* MoPtS4 (P-3m1): PET-MAD-S 1.6 (machine-learned potential) (remark: doubtful: it includes the strain energy of another functional's geometry) E_f -0.39 eV atom⁻¹
* Hf3TiS8 (P-4m2): DFT (PBE) E_f -1.20 eV atom⁻¹
* NbOTe (Pmn21): r2SCAN meta-GGA (remark: doubtful: it includes the strain energy of another functional's geometry) E_f -1.38 eV atom⁻¹
* Au2CoSn (Fm-3m): r2SCAN meta-GGA E_f 0.21 eV atom⁻¹
* Ni4SiGe3 (R3): MACE-MPA-0 (machine-learned potential) E_f -0.25 eV atom⁻¹
* MgZn2O3 (P3m1): DFT (PBE) E_f -1.85 eV atom⁻¹
* HfZr3Nb2N6 (P3m1): DFT (PBE) (remark: doubtful: it includes the strain energy of another functional's geometry) E_f -1.54 eV atom⁻¹
* Rb2AuGaCl6 (Fm-3m): DFT (PBE) (remark: doubtful: it includes the strain energy of another functional's geometry) E_f -1.26 eV atom⁻¹
* LuVHg (I4mm): PET-OMat-S (machine-learned potential) (remark: not the ground state) E_f 0.12 eV atom⁻¹
* HfZr2TiN4 (Pmm2): DFT (PBEsol) E_f -1.94 eV atom⁻¹
* TaSe2 (P63/mmc): r2SCAN+rVV10 (remark: doubtful: it includes the strain energy of another functional's geometry) E_f -0.91 eV atom⁻¹
* B2 CoAl (Pm-3m): PET-OMat-S (machine-learned potential) E_f -0.61 eV atom⁻¹ [experiment: formation enthalpy -108 kJ/mol (give or take 0.03, by calorimetry, though another measurement gave -0.694 eV)]